| compound | space group | system | method | remark | ω_max(Γ) [cm^-1] | expt. |
|---|---|---|---|---|---|---|
| RbAgC2 | P4/mmm | on the lattice of KAgC2 | r2SCAN | without LO-TO splitting | 2017 | unstrained RbAgC2 (P4/mmm): highest zone-centre phonon 1961 cm⁻¹ (powder, Raman) |
| W2GaC | P63/mmc | at 6 GPa | MACE-MPA-0 (machine-learned potential) | without LO-TO splitting | 427 | - |